{"formula": "Th2ZrO6", "sg": "No. 44", "xc": "HSE06", "cell volume per atom [Å³/atom]": 13.3}
{"formula": "trirutile-type lithium hexafluoromolybdate(IV)", "xc": "r²SCAN", "total magnetic moment per atom [μB/atom]": 0.22}
{"formula": "NaNdVO4", "sg": "No. 113", "xc": "r2SCAN+U", "cell volume per atom [Å³/atom]": 12.5}
{"formula": "BaAuSn", "sg": "No. 187", "xc": "r²SCAN", "total magnetic moment per atom [μB/atom]": 0.00}
{"formula": "MgCr2O7", "sg": "C2", "xc": "r²SCAN", "cell volume per atom [Å³/atom]": 13.8}
{"formula": "LuZr5Ga4", "sg": "No. 83", "xc": "r²SCAN", "total magnetic moment per atom [μB/atom]": 0.08}
{"formula": "Li3V4As4", "sg": "No. 99", "xc": "r²SCAN", "ρ [g/cm3]": 4.45, "energy above the convex hull of competing phases [meV per atom]": 122, "E_coh per atom [eV atom⁻¹]": 3.75, "DOS at E_F [per eV per atom]": 0.34}
{"formula": "ilmenite-type cobalt titanate", "xc": "r2SCAN+U", "largest atomic magnetic moment [μ_B]": 2.59, "magnetization [T]": 0.00, "FM stabilisation energy against the most favourable competing order [meV per magnetic atom]": -3, "measured": "ordered moment = 3.08 μB (for Co, at 1.5 K, by neutron diffraction, on a powder)"}
{"formula": "LiLa4RhSi4", "sg": "No. 11", "xc": "PBE", "computed energy band gap [eV]": 0.00}
{"formula": "AgHgI3", "sg": "No. 9", "xc": "r2SCAN+rVV10", "cell volume per atom [Å³/atom]": 37.5}
{"formula": "Rb2NaIrBr6", "sg": "No. 164", "xc": "r²SCAN", "ρ [g/cm3]": 4.30, "energy above the convex hull of competing phases [meV per atom]": -12, "E_coh per atom [eV atom⁻¹]": 3.10}
{"formula": "Fr2TaOF5", "sg": "P21/m", "xc": "r2SCAN+rVV10", "formation energy per atom [eV atom⁻¹]": -3.35}
{"formula": "TiCl2F", "sg": "I41md", "xc": "r2SCAN+U+rVV10", "remark": "the magnetic order is undecided", "largest atomic magnetic moment [μ_B]": 0.68, "magnetization [T]": 0.13, "FM stabilisation energy against the most favourable competing order [meV per magnetic atom]": 0.0}
{"formula": "elpasolite Cs2NaScF6", "xc": "r²SCAN", "clamped-ion permittivity ε_∞ computed with the r2SCAN functional": 2.30}
{"formula": "MnCrO2(OH)2", "sg": "No. 9", "xc": "PBE+U", "cell volume per atom [Å³/atom]": 8.4}
{"formula": "Rb8LaFe", "sg": "No. 63", "xc": "r²SCAN", "ρ [g/cm3]": 1.96, "energy above the convex hull of competing phases [meV per atom]": 109, "E_coh per atom [eV atom⁻¹]": 1.35, "DOS at E_F [per eV per atom]": 0.81}